Computed values

Compound	Symmetry	Method	Volume [Å³ per atom]	lab value
W	Fm-3m	PBEsol	16.0	W (Im-3m): volume 15.85 Å³/atom (diffraction)